First-principles data

Formula; Symmetry; System; Theory; Remark; Result; expt.
AlBN2; P-4m2, No. 115; +3% biaxial strain in the (001) plane; PET-MAD-S 1.6 (machine-learned potential); -; "energy difference ΔE with respect to the unstrained lattice 21.64 meV atom⁻¹; direction-averaged in-plane stress σip (positive for tension) 13.70 GPa"; -
intermetallic Nb2MoRu; P4/mmm, No. 123; -; PET-MAD-S 1.6 (machine-learned potential); -; ΔEf -0.26 eV/atom; -
hexagonal close-packed Lu; -; -; GGA-PBEsol; doubtful: the k-mesh, or the interpolation on it, may be too coarse; DOS near EF (about ±0.2 eV) 1.633 states/eV per atom; -
K3Sb; P63/mmc; -; BLYP+D3(BJ); -; V/N 39.5 A^3/atom; volume 42.02 Å³/atom (diffraction)
cubic Rb2S; -; -; r2SCAN+rVV10; -; V/N 38.3 A^3/atom; volume 37.31 Å³/atom (diffraction)
yttrium titanium germanide (YTiGe); P4/nmm, No. 129; -; r²SCAN; -; ΔEf -0.80 eV/atom; -
rock-salt SrSe; -; -; WC; -; hole effective mass (harmonic mean over directions) 0.403 m_e; -
intermetallic InAuPdCu; P3m1, No. 156; -; GGA-PBEsol; -; min. optical phonon freq. at Γ (imag. as negative) 103.2 cm-1; -
lithium scandium sulfide (LiScS2); R-3m, No. 166; -; HSE; -; computed band gap 2.45 eV; -
α-MgH2; P42/mnm; -; PW91; -; V/N 10.1 A^3/atom; volume 10.27 Å³/atom (diffraction)
cubic ZrN; -; -; r²SCAN; -; V/N 12.1 A^3/atom; volume 11.99 Å³/atom (diffraction)
strontium zinc antimonide (SrZn2Sb2); P-3m1, No. 164; -; r²SCAN; -; "ρ 5.626 g/cc; mean nearest-neighbour (NN) spacing 2.835 Å; a-axis lattice constant 4.510 Å; c lattice constant 7.739 Å; ⟨d⟩ from the Sr site to its 6 NNs 3.347 Å"; a = 4.503, c = 7.721 Å (polycrystal)
2H-ZnS; -; -1% uniaxial strain along [0001]; PET-OMat-S (machine-learned potential); -; V/N 20.1 A^3/atom; unstrained ZnS (P63mc): volume 19.81 Å³/atom (diffraction)
hexagonal Na3Sb; P63/mmc; -; GGA-PBEsol; -; effective mass of electrons 0.06 m_e; -
intermetallic Mo2IrCu; Pmm2, No. 25; -; GGA-PBE; -; V/N 14.5 A^3/atom; -
NaNCO; R3m; +1% biaxial strain in the (0001) plane; LDA; -; hole effective mass (harmonic mean over directions) 2.260 m_e; -
cubic diamond (C); -; +0.8% uniaxial strain along [001]; PBE0; -; computed band gap 5.94 eV; unstrained C (diamond, Fd-3m): band gap 5.5 eV (300 K)
ZrCo2Si2; Fmmm; -; GGA-PBEsol; -; "ρ 6.698 g/cc; mean nearest-neighbour (NN) spacing 2.350 Å; mean nearest-neighbour (NN) distance of zirconium for a coordination number of 16 2.949 Å"; -
intermetallic NbWMo2; Fm-3m, No. 225; -; GGA-PBEsol; -; "ρ 12.27 g/cc; mean nearest-neighbour (NN) spacing 2.741 Å; a-axis lattice constant 6.331 Å; ⟨d⟩ from the Nb site to its 8 NNs 2.741 Å"; -
InAuPdGe; P3m1; -; GGA-PBEsol; -; bulk modulus B 107 GPa; -
ordered AlP0.5Sb0.5; R-3m, No. 166; -; GGA-PBEsol; -; "phonon-limited in-plane resistivity ρab at 300 K 17.89 uOhm cm; ρc (phonon-limited, 300 K) 20.01 uOhm cm; dimensionless electron–phonon coupling λel-ph 0.780; mean free path of electrons at 300 K 6.910 nm"; -
wurtzite ZnTe; P63mc; at 1.5 GPa; PBEsol+D3(BJ)+SOC; -; hole effective mass (harmonic mean over directions) 0.179 m_e; ZnTe (F-43m) at ambient pressure: hole mass 0.68 m_e
Ti2TaC2N; P-3m1, No. 164; -; optB88-vdW; -; DOS near EF (about ±0.2 eV) 0.349 states/eV per atom; -
cubic InP; F-43m, No. 216; -; HSE; -; computed band gap 1.33 eV; band gap 1.35 eV (cubic (-43m))